2H-WSSe in No. 186, +3% shear deformation between [1-100] and [11-20]; PBE+D3(BJ) (remark: without LO-TO splitting); top zone-centre optical mode: 416 cm^-1; vs measured: WSSe (Janus 2H-type monolayer, P3m1): highest zone-centre phonon 423 cm⁻¹ (monolayer, 10 K, Raman)
AlSbSeTe<sub>2</sub> in No. 160; LDA (remark: without LO-TO splitting); top zone-centre optical mode: 294 cm^-1
Hf<sub>2</sub>WC<sub>3</sub> in No. 139; PET-OMat-S (machine-learned potential) (remark: without LO-TO splitting); top zone-centre optical mode: 675 cm^-1
RbLaHf<sub>2</sub>O<sub>6</sub> in No. 123; MACE-MPA-0 (machine-learned potential) (remark: without LO-TO splitting); top zone-centre optical mode: 769 cm^-1
In4PAs3 in P-43m, +0.8% uniaxial strain along [111]; PET-OMAD-S (machine-learned potential) (remark: without LO-TO splitting); top zone-centre optical mode: 294 cm^-1
InGaAl2Se6 in R3; MACE-MPA-0 (machine-learned potential) (remark: without LO-TO splitting); top zone-centre optical mode: 262 cm^-1
TiFe<sub>3</sub>Ge<sub>8</sub> in No. 21; SevenNet-0 (machine-learned potential) (remark: without LO-TO splitting); top zone-centre optical mode: 223 cm^-1
rhenium(VI) oxide in No. 182; r2SCAN (remark: without LO-TO splitting); top zone-centre optical mode: 916 cm^-1
niobium(IV) selenide, isolated sheet, isotropic in-plane strain of +1.2%; PBE (remark: without LO-TO splitting); top zone-centre optical mode: 275 cm^-1
α-cristobalite-like carbon dioxide; PBEsol+D3(BJ) (remark: without LO-TO splitting); top zone-centre optical mode: 1266 cm^-1; vs measured: CO2 (alpha-CO2 (cubic), Pa-3): highest zone-centre phonon 2344 cm⁻¹ (film, 65 K, infrared transmission spectroscopy)
ZrHf3Si4 in Pmm2; PET-OMat-S (machine-learned potential) (remark: doubtful: it relaxed to a cell whose proportions differ from the given one's by over 8%; without LO-TO splitting); top zone-centre optical mode: 346 cm^-1
SrMgH<sub>4</sub> in No. 36; PBE (remark: without LO-TO splitting); top zone-centre optical mode: 1369 cm^-1
TiSnSi<sub>2</sub>O<sub>8</sub> in No. 71; rigid-ion Morse (force field) (remark: without LO-TO splitting); top zone-centre optical mode: 988 cm^-1
HfZr5N6 in P2/m; PET-OMat-S (machine-learned potential) (remark: without LO-TO splitting); top zone-centre optical mode: 495 cm^-1
titanium monosilicide in No. 65, under 2.5 GPa pressure; LDA (remark: without LO-TO splitting); top zone-centre optical mode: 380 cm^-1
rock-salt titanium mononitride in No. 225, (001) biaxial strain, ε = +2.4%; PBE (remark: without LO-TO splitting); top zone-centre optical mode: 528 cm^-1
NaSr2SiI in P4mm, +2% uniaxial strain along [001]; r2SCAN (remark: without LO-TO splitting); top zone-centre optical mode: 254 cm^-1
Sn<sub>6</sub>N in No. 163; GFN1-xTB (tight binding) (remark: without LO-TO splitting); top zone-centre optical mode: 412 cm^-1
TiMnO<sub>4</sub> in No. 65; SevenNet-0 (machine-learned potential) (remark: without LO-TO splitting); top zone-centre optical mode: 696 cm^-1
NbP in Fm-3m; r2SCAN (remark: without LO-TO splitting); top zone-centre optical mode: 276 cm^-1; vs measured: NbP (non-centrosymmetric body-centred tetragonal (NbAs type), I41md): highest zone-centre phonon 389.2 cm⁻¹ (single crystal, 300 K, polarized micro-Raman)
YAlN2 in P3m1; PET-OMat-S+D3(BJ) (machine-learned potential) (remark: without LO-TO splitting); top zone-centre optical mode: 711 cm^-1
rock-salt gallium(III) phosphide; SevenNet-l3i5 (machine-learned potential) (remark: without LO-TO splitting); top zone-centre optical mode: 117 cm^-1; vs measured: GaP (F-43m): highest zone-centre phonon 364.8 cm⁻¹ (far-infrared ellipsometry)
Zr<sub>2</sub>In<sub>3</sub>Al<sub>3</sub> in No. 115; PET-OMAD-S (machine-learned potential) (remark: without LO-TO splitting); top zone-centre optical mode: 259 cm^-1
CdHgZnS3 in P3m1; PET-MAD-S 1.6 (machine-learned potential) (remark: without LO-TO splitting); top zone-centre optical mode: 323 cm^-1
Cs2ClBr in P4/mmm; PBEsol (remark: without LO-TO splitting); top zone-centre optical mode: 122 cm^-1
stannic oxide in No. 154; PET-OMat-S (machine-learned potential) (remark: without LO-TO splitting); top zone-centre optical mode: 749 cm^-1; vs measured: SnO2 (rutile, P42/mnm): highest zone-centre phonon 782 cm⁻¹ (single crystal, B2g)
InBNP in No. 156; rev-vdW-DF2 (remark: without LO-TO splitting); top zone-centre optical mode: 980 cm^-1
BaSrSi<sub>4</sub> in No. 10; LDA (remark: without LO-TO splitting); top zone-centre optical mode: 421 cm^-1
CaMn<sub>2</sub>PAs in No. 156; PBE (remark: without LO-TO splitting); top zone-centre optical mode: 340 cm^-1
CdI2-type magnesium dichloride, (0001) biaxial strain, ε = +1.5%; PBEsol+D3(BJ) (remark: without LO-TO splitting); top zone-centre optical mode: 361 cm^-1
WReO6, sheet; SevenNet-0 (machine-learned potential) (remark: without LO-TO splitting); top zone-centre optical mode: 1011 cm^-1
Pt<sub>4</sub>Ni<sub>4</sub>Ge<sub>3</sub>Sn<sub>5</sub> in No. 6; MACE-MPA-0 (machine-learned potential) (remark: without LO-TO splitting); top zone-centre optical mode: 219 cm^-1